Computed values

Lu3Pt3InSn2 (space group Amm2) was studied in r2SCAN meta-GGA, where its volume equals 21 Å³/atom. Measurements on TiAg (P4/mmm) find a volume of 17.17 Å³/atom (diffraction). TiAg (space group P4/nmm) was studied in DFT-LDA, where its volume equals 16 Å³/atom.